Calculated properties

Formula & Symmetry & Case & Functional & Remark & Highest optical phonon frequency at Γ [cm^-1] & experiment \\
\hline
Sn₃S₅Se & Cm & - & PET-MAD-S 1.6+D3(BJ) (machine-learned potential) & without LO-TO splitting & 342 & - \\
RhSrRbF₆ & P312 & - & HISS & without LO-TO splitting & 545 & - \\
fluorite CaF₂ & - & - & GGA-PBEsol & without LO-TO splitting & 320 & highest zone-centre phonon = 320 cm⁻¹ (fluorite, Raman spectroscopy) \\
SnCu₂S₃ & Imm2 & P = 6 GPa & HSE & without LO-TO splitting & 401 & - \\
MnLaSi & P4/nmm & - & r²SCAN & doubtful: it relaxed to a cell whose proportions differ from the given one's by over 8%; without LO-TO splitting & 278 & - \\
Hg₆S₃Se₂Te & P31m & - & Stillinger-Weber (force field) & without LO-TO splitting & 335 & - \\
GaAgZr & C2/m & - & SevenNet-0 (machine-learned potential) & without LO-TO splitting & 238 & - \\
Hg₄CdMgTe₆ & P3m1 & (0001) in-plane biaxial strain of +0.5% & PET-OMat-S (machine-learned potential) & without LO-TO splitting & 244 & - \\
Pd₂P & Fm3̄m & in the unit cell of Cu₂P & PET-OMat-S (machine-learned potential) & without LO-TO splitting & 356 & - \\
AlCaF₆ & Fm3̄m & - & SevenNet-l3i5 (machine-learned potential) & without LO-TO splitting & 598 & - \\
Al₅CuRh₂ & Pm & - & MACE-MPA-0 (machine-learned potential) & without LO-TO splitting & 396 & - \\
B19 AuTi & Pmma & -3% (100) biaxial strain, out-of-plane dimension fixed & HSE & without LO-TO splitting & 254 & - \\